{"formula": "TaW2S4", "sg": "C2/m", "xc": "DFT-r2SCAN", "atomic volume [Å3/atom]": 17}
{"formula": "Ca4Sn2Te7Se", "sg": "Pm", "xc": "DFT-r2SCAN", "remark": "doubtful", "near-Fermi-level density of states (DOS, window half-width ≈ 0.4 eV) [states/eV per atom]": 0.355}
{"formula": "Y6C3SeS2", "sg": "C2/m", "xc": "HISS", "atomic volume [Å3/atom]": 19}
{"formula": "LuAlTa2O8", "sg": "P2/m", "xc": "DFT-PBEsol", "min. optical phonon freq. at Γ (imag. as negative) [cm^-1]": 39.87, "average ε∞": 4.931, "long-wavelength index of refraction (isotropic average)": 2.220}
{"formula": "IrRu3", "sg": "Cmmm", "xc": "DFT-r2SCAN", "electrical resistivity at 300 K [micro-ohm cm]": 8}
{"formula": "ZnAs2", "sg": "Pna21", "case": "fixed ZnP2 cell", "experiment": "unstrained ZnAs2 (monoclinic, P21/c): band gap = 1.05 eV (exciton optical spectroscopy)", "xc": "DFT-HSE06", "calculated minimum direct energy gap [eV]": 2.231}
{"formula": "ZrNbCSi", "sg": "P-3m1", "xc": "DFT-PBEsol", "calculated E_gap [eV]": 0.0}
{"formula": "Y2CoRu3P4", "sg": "C222", "xc": "DFT-r2SCAN", "maximum first-shell Co–neighbour separation r_max [Å]": 2.291}
{"formula": "Ru2CuAl3", "sg": "Cmmm", "xc": "SevenNet-l3i5 (machine-learned potential)", "E_form [eV/atom]": -0.6}
{"formula": "ScRhPt2", "sg": "P4/mmm", "case": "-2% uniaxial strain along [100]", "xc": "PBEsol+DMFT", "largest local d moment surviving at long times in the paramagnet [Bohr magnetons]": 0.116, "max. instantaneous d moment [Bohr magnetons]": 1.215, "quasiparticle mass enhancement factor m*/mb": 1.075}
{"formula": "PtPdSi", "sg": "P4/nmm", "xc": "mBEEF", "near-Fermi-level density of states (DOS, window half-width ≈ 0.4 eV) [states/eV per atom]": 0.182}
{"formula": "Ni2Si", "sg": "P4/nmm", "experiment": "Ni2Si (orthorhombic, Pnma): formation enthalpy = -34.1 kcal/mol (298 K)", "xc": "DFT-PBEsol", "E_form [eV/atom]": -0.5}
{"formula": "1T-WS2", "xc": "vdW-DF2", "near-Fermi-level density of states (DOS, window half-width ≈ 0.4 eV) [states/eV per atom]": 0.518, "maximum zone-centre vibrational frequency of the computational cell [cm^-1]": 347.6}
{"formula": "In4Au4BiSb3", "sg": "P-43m", "xc": "DFT-r2SCAN", "remark": "without LO-TO splitting", "highest optical phonon frequency at Γ [cm^-1]": 134}
{"formula": "Al5PAs2Sb2", "sg": "Imm2", "xc": "HSE12s", "min. optical phonon freq. at Γ (imag. as negative) [cm^-1]": 61.07}
{"formula": "TbSc4", "sg": "Fmmm", "xc": "PET-OMat-S (machine-learned potential)", "atomic volume [Å3/atom]": 26}